{"formula": "LiGaTe2", "sg": "I4/mcm", "xc": "HSE06", "minimum optical phonon frequency ω_min at the Γ point (imaginary modes negative) [cm-1]": -119.4}
{"formula": "MoAs2", "sg": "C2/m", "case": "started as C2", "xc": "r2SCAN", "mass density [g/cm^3]": 8.013, "nearest-neighbor distance averaged over all atoms [Å]": 2.545, "lattice parameter a [Å]": 9.072, "b-axis lattice constant [Å]": 3.327, "lattice parameter c [Å]": 7.745, "lattice angle β of the conventional cell [°]": 119.4, "experiment": "a = 9.07, b = 3.3, c = 7.73 Å (powder, X-ray diffraction, on the paper's own axes)"}
{"formula": "Pd2AgSb", "sg": "Fm-3m", "xc": "r2SCAN+rVV10", "N(E) within ~0.2 eV of EF [states/eV per atom]": 0.455, "mean carrier speed at the Fermi energy [10⁵ m/s]": 6.976}
{"formula": "Ag2LiGaF6", "sg": "Fm-3m", "case": "on the lattice of K2LiGaF6", "xc": "r2SCAN", "calculated VBM–CBM gap [eV]": 2.65}
{"formula": "MgIn2SnO6", "sg": "R3", "case": "-0.5% axial strain in the [1-100] direction", "xc": "r2SCAN+D3(BJ)", "relative permittivity εr (electronic contribution, averaged over directions)": 4.009, "long-wavelength refractive index n∞ averaged over polarisation directions": 2.002}
{"formula": "Al4BAs5", "sg": "R3m", "xc": "optB86b-vdW", "calculated lowest direct bandgap [eV]": 0.408}
{"formula": "RbLiHgF6", "sg": "P312", "case": "at the lattice parameters of KLiHgF6", "xc": "PET-MAD-S 1.6 (machine-learned potential)", "remark": "without LO-TO splitting", "top zone-centre optical mode [cm-1]": 482}
{"formula": "MgZnCdSe2Te", "sg": "P1", "xc": "PBEsol", "formation energy [eV per atom]": -0.71}